Simulation summary

Calculations on GeSn2N4 (R3m, No. 160) with r2SCAN+rVV10 (remark: doubtful: it includes the strain energy of another functional's geometry) yield a formation energy of 0.0 eV per atom. With PBE, we obtain for AlIn5N2Sb4 (Pm, No. 6) a formation energy of 0.1 eV per atom. Calculations on Ni2ZnCu (Fm-3m) with PBE (remark: doubtful: it includes the strain energy of another functional's geometry) yield a formation energy of -0.1 eV per atom. Calculations on a 2D sheet of Zr2Hf4Se11S with PBEsol yield a formation energy of -1.3 eV per atom. Calculations on TiSSe (P3m1, No. 156) with PBE+D3(BJ) yield a formation energy of -1.3 eV per atom. With PBE+D3, we obtain for Bi4Sb4S6Te3Se3 (Pm, No. 6) (remark: doubtful: it includes the strain energy of another functional's geometry) a formation energy of -0.3 eV per atom. Calculations on ZnGaScO4 (R3m, No. 160) with PBEsol yield a formation energy of -2.4 eV per atom. Calculations on Ga3InAsPSb2 (Cm, No. 8) with SCAN (remark: doubtful: it includes the strain energy of another functional's geometry) yield a formation energy of -0.2 eV per atom. With LDA, we obtain for a sheet of Bi5SbTe8Se (remark: doubtful: it includes the strain energy of another functional's geometry) a formation energy of -0.1 eV per atom. Calculations on GaInSb2 (C2, No. 5) with PET-MAD-S 1.6+D3(BJ) (machine-learned potential) yield a formation energy of -0.2 eV per atom. With PBE, we obtain for WMo3Ti4C4N4 (P3m1, No. 156) a formation energy of -0.7 eV per atom. Calculations on InPd2Sr2 (C2/c, No. 15) with SevenNet-0 (machine-learned potential) yield a formation energy of -0.7 eV per atom. With r2SCAN, we obtain for TiNbAlC (P-6m2) (remark: doubtful: it includes the strain energy of another functional's geometry) a formation energy of -0.8 eV per atom. Calculations on Au5Ba (P6/mmm, No. 191) with r2SCAN+D3(BJ) (remark: doubtful: it includes the strain energy of another functional's geometry) yield a formation energy of -0.3 eV per atom. With PBE, we obtain for In9Mg2La (P-3m1, No. 164) a formation energy of -0.2 eV per atom. With PET-OMAD-S (machine-learned potential), we obtain for Ga2Al4ZnAgHf4 (P-1, No. 2) a formation energy of -0.4 eV per atom. Calculations on Al3In2As4Sb (Cm, No. 8) with r2SCAN+D3(BJ) (remark: doubtful: it includes the strain energy of another functional's geometry) yield a formation energy of -0.4 eV per atom. Calculations on KCsB6H6 (F-43m, No. 216) with PBEsol yield a formation energy of -0.3 eV per atom. Calculations on PbMgO2 (P4mm, No. 99) with MACE-MPA-0+D3(BJ) (machine-learned potential) yield a formation energy of -1.8 eV per atom. Calculations on TaBaS3 (P63/mmc, No. 194) with SevenNet-l3i5 (machine-learned potential) yield a formation energy of -1.5 eV per atom. Calculations on Mg2Sn (P-62m) with AM05 (remark: doubtful: it includes the strain energy of another functional's geometry) yield a formation energy of -0.1 eV per atom. Experimentally, Mg2Sn (Fm-3m) has a formation enthalpy of -18.3 kcal/mol (298 K). Calculations on a sheet of HfTiSe4 (C2/m) (1 layer) with PET-OMat-S (machine-learned potential) (remark: doubtful: it includes the strain energy of another functional's geometry) yield a formation energy of -1.2 eV per atom. Calculations on TaNbN (P31m) with LDA (remark: doubtful: it includes the strain energy of another functional's geometry) yield a formation energy of -1.2 eV per atom. With LDA, we obtain for a sheet of MgSn3O4 (I4mm) (1 layer) (remark: doubtful: it includes the strain energy of another functional's geometry) a formation energy of -1.8 eV per atom. Calculations on Al2Ga2InAs2P3 (Cm, No. 8) with PBE yield a formation energy of -0.4 eV per atom. Calculations on Pb2SnSi (P3m1, No. 156) with LDA yield a formation energy of 0.3 eV per atom. With PET-OMAD-S (machine-learned potential), we obtain for GePbSi2C3Sn (Cm, No. 8) a formation energy of 0.6 eV per atom. With LDA, we obtain for Co3Pd (Pmm2) a formation energy of 0.1 eV per atom. Calculations on FeSbAs (Pmn21) with SevenNet-l3i5 (machine-learned potential) yield a formation energy of -0.2 eV per atom. Calculations on a 2D sheet of TaHfSe4 (P2/m, No. 10) (1 layer) with LDA (remark: doubtful: it includes the strain energy of another functional's geometry) yield a formation energy of -1.0 eV per atom. With r2SCAN+D4, we obtain for paratellurite (tellurium dioxide) (remark: doubtful: it includes the strain energy of another functional's geometry) a formation energy of -1.2 eV per atom. Experiment gives it a formation enthalpy of -322.7 kJ/mol (298.15 K). Calculations on NaSi2N3 (Cmc21, No. 36) with optB88-vdW yield a formation energy of -1.3 eV per atom.